DFT results

Formula & Space group & System & Theory & Remark & Result & measured \\
\hline
SrLa2RuO6 & R-3 & neutral O vacancy, 30-atom cell & HSE06 & - & theoretical widest gap near the Fermi level 1.643 eV; theoretical gap between filled and empty levels 1.643 eV; net spin moment of the cell 6 μB; largest spin moment on one atom 1.458 μB & - \\
tetragonal Al3P2Sb & P-4m2 & neutral vacancy on the aluminum sublattice (site 4 of 4), cell size N_atoms = 48 & HSE06 & - & theoretical widest gap near the Fermi level 0.277 eV; theoretical gap between filled and empty levels 0.000 eV & - \\
orthorhombic Rb2PdF3Br & Amm2 & - & DD-r2SCANH & doubtful & theoretical widest gap near the Fermi level 5.104 eV & - \\
cubic NaAg3ZrSe4 & P-43m & - & HSE06 & - & theoretical widest gap near the Fermi level 2.165 eV; theoretical gap between filled and empty levels 2.165 eV & - \\
monoclinic sodium permanganate (NaMnO4) & P21/c & iron at the manganese position, 1/4 substitution & HSE06 & - & theoretical widest gap near the Fermi level 2.234 eV; theoretical gap between filled and empty levels 2.234 eV; net spin moment of the cell 1 μB; largest spin moment on one atom 1.082 μB & - \\
trigonal sulphur (S) & P32 & substitutional lithium dopant (site 2 of 2), 1/27 substitution & LDA & - & theoretical widest gap near the Fermi level 0.917 eV; theoretical gap between filled and empty levels 0.025 eV & undoped S (orthorhombic, Fddd): band gap = 2.6 eV \\
cubic HfCrFeAl & F-43m & - & r2SCAN-L & - & theoretical widest gap near the Fermi level 0.469 eV; theoretical gap between filled and empty levels 0.469 eV & - \\
VCdI4 & - & neutral V vacancy in a sheet, 36-atom cell & HSEsol & doubtful & theoretical widest gap near the Fermi level 1.242 eV & - \\
Mg6CdZnO8 & C2/m & - & GW (G₀W₀@r2SCAN) & - & theoretical widest gap near the Fermi level 4.989 eV; theoretical gap between filled and empty levels 4.989 eV & - \\
rhombohedral Ag3Bi3ZrS8 & R-3m & neutral antisite silver on the bismuth sublattice, cell size N_atoms = 30 & r2SCAN & - & theoretical widest gap near the Fermi level 1.040 eV; theoretical gap between filled and empty levels 0.079 eV & - \\
chalcopyrite zinc silicon phosphide & - & - & HSEsol & - & theoretical widest gap near the Fermi level 1.872 eV; theoretical gap between filled and empty levels 1.872 eV & band gap = 2.1 eV (chalcopyrite, earlier experiments on single crystals) \\
orthorhombic ordered GaTe0.25Se0.75 & Pmn21 & neutral vacancy on the tellurium sublattice, cell size N_atoms = 32 & r2SCAN+D3(BJ) & - & theoretical widest gap near the Fermi level 0.548 eV; theoretical gap between filled and empty levels 0.548 eV & - \\
chalcopyrite zinc germanium arsenide & - & palladium at the zinc position, 25% Pd-doped & HSE06 & - & theoretical widest gap near the Fermi level 0.215 eV; theoretical gap between filled and empty levels 0.000 eV & undoped ZnGeAs2 (chalcopyrite, I-42d): band gap = 1.15 eV (300 K) \\
Ga2GeO5 & Pnnm & Be substituting for Ga (6-fold site), 1 in 8 & r2SCAN+D3(BJ)-ATM & - & theoretical widest gap near the Fermi level 2.118 eV; theoretical gap between filled and empty levels 1.276 eV & - \\
LiScAuAl & F-43m & Lu substituting for Sc, 1 in 8 & HSE06 & - & theoretical widest gap near the Fermi level 0.620 eV; theoretical gap between filled and empty levels 0.620 eV & - \\
tetragonal Cs2MgH4 & I4/mmm & - & r2SCANh & - & theoretical widest gap near the Fermi level 4.127 eV; theoretical gap between filled and empty levels 4.127 eV & - \\
triclinic LiZnBO3 & P-1 & silicon at the boron position (site 2 of 2), 1/8 substitution & HSE06 & - & theoretical widest gap near the Fermi level 4.919 eV; theoretical gap between filled and empty levels 0.000 eV & - \\
rhombohedral Rb2FeSe2O6 & R-3m & neutral antisite iron on the selenium sublattice, cell size N_atoms = 44 & PBEsol & doubtful & theoretical widest gap near the Fermi level 0.279 eV & - \\
orthorhombic ordered Si0.5Ge0.5O2 & Cmmm & - & HSEsol & - & theoretical widest gap near the Fermi level 5.205 eV; theoretical gap between filled and empty levels 5.205 eV & - \\
CdZnSSe & R3m & neutral Se vacancy (site 3 of 4), 48-atom cell & PBEsol & - & theoretical widest gap near the Fermi level 0.440 eV; theoretical gap between filled and empty levels 0.440 eV & Cd0.5Zn0.5S0.5Se0.5 (wurtzite, P63mc): band gap = 2.45 eV (film, 300 K, optical transmission) \\
Mg3Cd2HgTe6 & Cm & neutral Te vacancy (site 5 of 6), 36-atom cell & GW (G₀W₀@r2SCAN) & - & theoretical widest gap near the Fermi level 2.306 eV; theoretical gap between filled and empty levels 2.306 eV & - \\
ScAlCl6 & R3 & neutral Al-on-Sc antisite, 32-atom cell & HSE06 & - & theoretical widest gap near the Fermi level 5.285 eV; theoretical gap between filled and empty levels 5.285 eV & - \\
trigonal SnGeSi10 & P3m1 & - & PBE0 & doubtful & theoretical widest gap near the Fermi level 1.135 eV; theoretical gap between filled and empty levels 1.135 eV & - \\
Mo2SSe2Te & Pmn21 & - & DD-RSH-CAM & - & theoretical widest gap near the Fermi level 0.894 eV; theoretical gap between filled and empty levels 0.894 eV & - \\